crystal & space group & case & experiment & method & remark & result \\
\hline
CuHg(SeO3)2 & P21/c & - & - & LAK & - & site-resolved spin magnetic moment of Cu 0.71 μ_B \\
rock-salt rubidium chloride & - & - & C44 = 4.8 GPa (rocksalt) & revTPSS & - & single-crystal elastic constant C33 31.5 GPa; single-crystal elastic constant C44 5.1 GPa; single-crystal elastic constant C66 5.1 GPa \\
Zn2MoO4(SeO3) & P2_1, monoclinic & - & volume = 13.87 Å³/atom (293 K, diffraction) & r2SCAN+D3 & D3 may have made this false & volume 13.6 Å³/atom \\
TiOBr (titanium(III) oxybromide) & Pmmn, orthorhombic & using the Hubbard-U-corrected r2SCAN-rVV10 structure & band gap = 2.0 eV (single crystal, transmittance edge) & G0W0@r2SCAN+U & - & calculated minimum vertical gap between the valence and conduction bands 2.18 eV \\
mullite-type BiMn2O5 & - & - & - & PBE+U & of the electrons alone, at long wavelengths & index of refraction 2.98; n_max − n_min 0.371 \\
HoPt3 & Pm-3m, cubic & - & a = 4.064 Å (diffraction) & DFT-LDA & - & a-axis length 4.015 Å \\
chalcopyrite silver indium diselenide & I-42d, tetragonal & - & volume = 27.27 Å³/atom (diffraction) & r2SCAN meta-GGA & - & volume 28.1 Å³/atom \\
NaAl11O17 & P63/mmc & - & Young's modulus = 210 GPa (β-Al2O3), Poisson's ratio = 0.25 (β-Al2O3), C11 = 338 GPa (beta alumina, single crystal, inelastic neutron scattering), C12 = 136 GPa (beta alumina, single crystal, optical interferometry) & HSE06 hybrid DFT & - & effective isotropic shear modulus μ 75.1 GPa; isotropic Young's modulus 196 GPa; Poisson's ratio of a randomly oriented polycrystal 0.304; single-crystal elastic constant C11 346 GPa; single-crystal elastic constant C12 136 GPa; single-crystal elastic constant C13 70.2 GPa \\
Cr3Si-type triniobium aluminide & - & - & - & HSE06 hybrid DFT & - & magnetic moment per atom 0.25 μB/atom \\
β-manganese monosulfide & - & - & formation enthalpy = -47.6 kcal/mol (β, sphalerite, 298 K) & PBE0 & - & formation enthalpy -1.23 eV per atom \\
Ag2WO4 & Pnn2 & - & Ag2WO4 (phase not stated): formation enthalpy = -221.2 kcal/mol (298 K) & DFT (PBEsol) & - & formation enthalpy -1.26 eV per atom \\
Ba2GaSe4 & P21/c & - & - & rVV10 & - & formation enthalpy -1.45 eV per atom \\
TaCl4 & C2/m & - & volume = 24.57 Å³/atom (diffraction) & vdW-DF-cx & - & volume 25.0 Å³/atom \\
LiCaAlF6 & P-31c & - & Young's modulus = 96 GPa & DFT (PBE) & - & effective isotropic shear modulus μ 35.3 GPa; isotropic Young's modulus 89.8 GPa; Poisson's ratio of a randomly oriented polycrystal 0.272; single-crystal elastic constant C11 111 GPa; single-crystal elastic constant C12 39.9 GPa; single-crystal elastic constant C13 46.7 GPa \\
Rb2Zn3(SeO3)4 & P2_1/c, monoclinic & - & - & revTPSS & - & formation enthalpy -1.18 eV per atom \\
full-Heusler LiPd2Ge & - & - & - & r2SCAN meta-GGA & - & cohesive energy 4.00 eV per atom \\
antifluorite Mg2Ge & Fm-3m & - & band gap = 0.54 eV (antifluorite, 298 K, indirect) & r2SCAN0 & - & calculated band-gap energy 1.28 eV \\
skutterudite rhodium triarsenide & - & - & volume = 18.86 Å³/atom (diffraction) & LAK & - & volume 20.1 Å³/atom \\
MnWO4 (manganese(II) tungstate) & P2/c, monoclinic & - & highest zone-centre phonon = 885 cm⁻¹ (Raman and IR spectroscopy) & HSE06+D3 & D3 may have made this false; without LO-TO splitting & ω_max(Γ) 911 cm-1 \\
delafossite AgInO2 & R-3m & - & a = 3.277, c = 18.887 Å (3-layer polytype, powder XRD) & HSEsol & - & a-axis length 3.260 Å; cell length c 18.703 Å \\
alpha-dysprosium sesquisulfide & - & - & band gap = 1.77 eV (orthorhombic) & PBE+D3 & 4f levels left out & calculated minimum vertical gap between the valence and conduction bands 0.67 eV \\
alpha-caesium antimony chloride & P321, trigonal & at the r2SCAN+rVV10 geometry & optical gap = 2.86 eV (single crystal, 295 K, UV-vis absorption edge) & r2SCAN0 & - & calculated band-gap energy 3.70 eV \\
ThMn12-type titanium dodecaberyllide & - & - & - & PBEsol, at 300 K with vibrations, on the crystal relaxed again in that & - & volume 8.6 Å³/atom \\
Cs5P5Se12 & P-4, tetragonal & - & - & r2SCANh & - & formation enthalpy -0.77 eV per atom \\